Simulation summary

W4Mo3 in C2/m, (001) surface, 15.6 Å film by PBEsol => density of states N(E) averaged over approximately EF ± 0.2 eV 0.723 states/eV per atom
MnI2O6 in P21, substitutional N on the O site (site 6 of 6), N doping level: 4.17% by PBEsol (remark: not the ground state) => net spin magnetic moment per cell 19 μ_B, max. atomic spin moment ms 4.266 μ_B
HfS in I41md by HSE06 (remark: doubtful: it includes the strain energy of another functional's geometry) => E_f -1.66 eV per atom
CaLaZn(1 1 0) in I4mm, thickness t = 5.1 Å by SG4 (remark: doubtful: it includes the strain energy of another functional's geometry) => surface formation energy 0.78 J/m²
Fe2Pt3 in Fdd2, neutral Fe antisite on the Pt site (site 1 of 2), cell size N_atoms = 30 by r²SCAN => mean outward NN displacement Δr around the defect -0.040 Å, maximum host-atom displacement 0.063 Å
Hf3Si in I4/mmm by PBEsol => density of states N(E) averaged over approximately EF ± 0.2 eV 0.768 states/eV per atom, average Fermi velocity 3.525 10⁵ m/s
Zn6S5Se in Cm, neutral H at an interstitial site, cell size N_atoms = 36 by r2SCAN+D3(BJ)-ATM => net spin magnetic moment per cell 1 μ_B, max. atomic spin moment ms 0.154 μ_B
Nb2Ti3C5 in C2/m, neutral Nb-on-Ti antisite (site 1 of 2), 30-atom cell by r²SCAN => mean outward NN displacement Δr around the defect 0.022 Å, maximum host-atom displacement 0.029 Å
Y3PdZn3Ge2 in P31m by r2SCAN+rVV10 => density of states N(E) averaged over approximately EF ± 0.4 eV 0.359 states/eV per atom
CsRb4I5(11-20) in R-3m, thickness t = 7.8 Å by SG4 => EA 1.63 eV
BaCuSi in P-6m2, (11-20) surface, 12.3 Å film by r2SCAN+SOC => surface formation energy 0.80 J/m²
Nb2Te3 in P21/m by PBEsol (remark: without LO-TO splitting) => top zone-centre optical mode 265 cm^-1
Mg5Pt3 in P-1, neutral Mg vacancy defect (site 3 of 3), cell size N_atoms = 32 by SOGGA => density of states N(E) averaged over approximately EF ± 0.4 eV 0.340 states/eV per atom
PdNi2Si4 in R-3m by HSE12 (remark: doubtful) => density of states N(E) averaged over approximately EF ± 0.4 eV 0.190 states/eV per atom
BaZrO3 in I4/mcm, Ge substituting for O (4-fold site), 1 in 24 by mTASK (remark: doubtful) => calculated width of the largest electronic gap close to EF 1.572 eV; vs measured: undoped BaZrO3 (perovskite, Pm-3m): band gap = 5.0 eV (powder, optical spectroscopy)
barium metatitanate (BaTiO3) in C2221, substitutional Lu on the Ba site (site 1 of 2), sublattice concentration 1/6 by optB88-vdW (remark: doubtful: it includes the strain energy of another functional's geometry) => ΔE_sub 1.28 eV